DFT results

DFT (r2SCAN) predicts that Sr4N2Te (space group C2/m) has a ΔH_f of -1.0 eV atom⁻¹.

DFT (r2SCAN) predicts that HgSb2S4 (space group C2/m) has a ΔH_f of -0.3 eV atom⁻¹.

DFT (r2SCAN) gives Dy2Cu2As (space group P63/mmc) a ΔH_f of -0.8 eV atom⁻¹.

DFT (r2SCAN) gives AcPO4 (space group I41/a) a ΔH_f of -3.3 eV atom⁻¹.

DFT (r2SCAN) predicts that LiNiH2 (space group R-3m) has a ΔH_f of -0.1 eV atom⁻¹.

DFT (r2SCAN) gives KCuSn4Te5 (space group I-4) a ΔH_f of -0.3 eV atom⁻¹.

DFT (r2SCAN) gives PbTa2V2O11 (space group R-3m) a ΔH_f of -2.7 eV atom⁻¹.

r2SCAN+rVV10 predicts that Ca2H3Br (space group P-3m1) has a ΔH_f of -1.1 eV atom⁻¹.

r2SCAN+rVV10 predicts that La3AlCl2 (space group P4/mmm) has a ΔH_f of -1.2 eV atom⁻¹.

DFT (r2SCAN) gives CuTlGa3 (space group P4/nmm) a ΔH_f of 0.0 eV atom⁻¹.

DFT (r2SCAN) gives bismuth oxide fluoride (BiOF) (space group P213) a ΔH_f of -1.9 eV atom⁻¹.

r2SCAN+rVV10 gives hafnium disulphide (HfS2) (space group I41/amd) a ΔH_f of -1.7 eV atom⁻¹.

DFT (r2SCAN) gives Li3Al2Ta3O12 (space group R3) a ΔH_f of -3.0 eV atom⁻¹.

DFT (PBE) predicts that PdBi (space group Cmcm) has a ΔH_f of -0.3 eV atom⁻¹.

DFT (r2SCAN) gives Na2Pd4TlIn (space group P4/mmm) a ΔH_f of -0.3 eV atom⁻¹.

r2SCAN+rVV10 predicts that LaOs2B2 (space group Fddd) has a ΔH_f of -0.5 eV atom⁻¹.

hybrid DFT (HSE06) gives lithium hexafluorogermanate (Li2GeF6) (space group Fm-3m) a ΔH_f of -2.6 eV atom⁻¹.

DFT (PBE) gives Zr2Ti2Cu3 (space group P6/mmm) a ΔH_f of -0.1 eV atom⁻¹.

r2SCAN+rVV10 gives KCuH2 (space group I4/mcm) a ΔH_f of -0.1 eV atom⁻¹.

r2SCAN+D3 gives (HF)3(NF3) (space group R-3) a ΔH_f of -1.2 eV atom⁻¹.

r2SCAN+rVV10 predicts that LiSnSb2 (space group P4/mmm) has a ΔH_f of -0.2 eV atom⁻¹.

r2SCAN+rVV10 gives NaNbN2 (space group Fd-3m) a ΔH_f of -1.0 eV atom⁻¹.

r2SCAN+rVV10 predicts that CuBe (space group Pm-3m) has a ΔH_f of -0.1 eV atom⁻¹.

DFT (r2SCAN) predicts that Pt3Ga (space group I4/mcm) has a ΔH_f of -0.5 eV atom⁻¹. Experiment gives Pt3Ga (Pm-3m) a formation enthalpy of -165 kJ/mol (powder, direct synthesis calorimetry at 1373 K).